Calculated properties

We ran MS2 on rhombohedral Sb (R-3m) (remark: doubtful) and found that its density of states within about 0.4 eV of the Fermi level is 0.165 states/eV per atom.
We ran DFT-PBE on NaLiTaNbO6 (R3) (+0.75% isotropic strain within the (0001) plane) and found that its hole mass (harmonic mean over directions) is 2.543 m_e.
We ran DFT-PBE on Zn4P2S (P4/mmm) (on the lattice of Zn4As2S) and found that its mean distance to the nearest neighbour is 2.574 Å and its mean distance from the P site to its 6 nearest neighbours is 2.590 Å.
We ran DFT-PBEsol on HfN (P63/mmc) (+1.5% biaxial strain in the (0001) plane) and found that its lattice constant a is 3.177 Å, its lattice constant c is 5.367 Å, its density is 13.62 g/cm³, its mean distance to the nearest neighbour is 2.273 Å, its shortest distance from Hf to its first shell of neighbours is 2.273 Å and its longest distance from Hf to its first shell of neighbours is 2.273 Å. Experimentally, unstrained HfN (cubic, Fm-3m) has a density of 13.84 g/cm³ (theoretical).
We ran DFT (LDA) on rock-salt tin monophosphide (Fm-3m) and found that its density of states within about 0.2 eV of the Fermi level is 0.306 states/eV per atom and its mean Fermi velocity is 14.42 10⁵ m/s.
When KLaZr2O6 (potassium lanthanum zirconium oxide) (P4/mmm) is calculated with SevenNet-0+D3(BJ) (machine-learned potential), the lowest optical phonon at the zone centre (negative if imaginary) is -76.92 cm⁻¹.
We ran GFN1-xTB (tight binding) on rock-salt silver bromide (+0.5% isotropic strain within the (111) plane) and found that its energy relative to the unstrained cell is 0.114 meV/atom and its mean in-plane stress, positive in tension is 0.136 GPa.
When PbSrRu2O6 (Amm2) is calculated with DFT-PBEsol, the density of states within about 0.2 eV of the Fermi level is 0.593 states/eV per atom.
We ran DFT-r2SCAN on CuPt-ordered InP0.5As0.5 (+3% isotropic strain within the (10-10) plane) and found that its energy relative to the unstrained cell is 17.17 meV/atom and its mean in-plane stress, positive in tension is 3.252 GPa.
When FeCo2Ni (P-6m2) is calculated with EAM (force field), the shear modulus (Hill average) is 56.66 GPa, the Young's modulus (Hill average) is 152.6 GPa, the elastic constant C11 is 247.3 GPa, the elastic constant C12 is 157.6 GPa, the elastic constant C13 is 94.07 GPa and the elastic constant C33 is 306.3 GPa.
When Cd3S2Se (Imm2) is calculated with HSEsol, the calculated band gap is 1.73 eV.
We ran GFN1-xTB (tight binding) on hcp Ir (P63/mmc) (+1% biaxial strain in the (0001) plane) and found that its volume is 15.5 Å³ per atom. Experiment gives unstrained Ir (Fm-3m) a volume of 14.15 Å³/atom (diffraction).
When TaSbO5 (I4mm) is calculated with PET-MAD-S 1.6 (machine-learned potential), the volume is 18.3 Å³ per atom.
When ZrSi (zirconium monosilicide) (Cmmm) is calculated with vdW-DF-cx, the volume is 17.8 Å³ per atom. When ZrSi (Cmcm) is measured, the volume is 17.49 Å³/atom (diffraction).
When HfZr2TiN4 (hafnium zirconium titanium nitride) (P4mm) is calculated with DFT-PBE, the energy of formation is -1.72 eV per atom.
We ran HSE06@PBE on a sheet of InSe (+2% biaxial strain in its plane) and found that its ionization potential is 5.78 eV.